First-principles data

## HfGeSi4N8 (space group I-4), +0.5% [001] uniaxial strain
PBEsol results
lattice constant a: 6.727 Å
lattice constant c: 6.632 Å
density: 5.262 g/cm³
mean distance to the nearest neighbour: 1.768 Å
shortest distance from Hf to its first shell of neighbours: 1.997 Å
longest distance from Hf to its first shell of neighbours: 1.997 Å

## In4Te2SeS (space group P3m1), -4.5% biaxial strain in the (0001) plane
PBE+D3(BJ) results
lattice constant a: 3.957 Å
lattice constant c: 17.47 Å
density: 5.787 g/cm³
mean distance to the nearest neighbour: 2.693 Å
shortest distance from S to its first shell of neighbours: 2.559 Å
longest distance from S to its first shell of neighbours: 2.559 Å

## SnMgGe2N4 (space group Cm)
PBEsol results
lattice constant a: 8.930 Å
lattice constant b: 5.575 Å
lattice constant c: 5.118 Å
density: 5.364 g/cm³
mean distance to the nearest neighbour: 1.909 Å
β of the conventional cell: 123.2 °

## Cs4CdCo3F12 (space group C2)
PBE+U results
lattice constant a: 10.99 Å
lattice constant b: 6.347 Å
lattice constant c: 10.88 Å
β of the conventional cell: 109.6 °

## cubic Cs3AlF6, -1% [111] uniaxial strain
PBEsol results
lattice constant a: 9.216 Å
density: 4.581 g/cm³
mean distance to the nearest neighbour: 2.205 Å
shortest distance from Cs to its first shell of neighbours: 2.782 Å
longest distance from Cs to its first shell of neighbours: 3.310 Å
mean transverse strain: 0.442 %
observed: unstrained Cs3AlF6 (Fm-3m): a = 9.323 Å (diffraction)

## Lu4MnGa12 (space group Im-3m)
PBE results
lattice constant a: 8.532 Å

## HFeSe2 (space group Pnnm), (001) biaxial strain, ε = -2%
PBE results
lattice constant a: 5.174 Å
lattice constant b: 5.788 Å
lattice constant c: 3.716 Å
density: 6.411 g/cm³
mean distance to the nearest neighbour: 1.877 Å
shortest distance from Fe to its first shell of neighbours: 2.397 Å

## W2Mo2BP (space group P21), +1.5% [100] uniaxial strain
r2SCAN results
lattice constant a: 5.616 Å
lattice constant b: 5.012 Å
lattice constant c: 6.276 Å
density: 11.78 g/cm³
mean distance to the nearest neighbour: 2.283 Å
shortest distance from W to its first shell of neighbours: 2.249 Å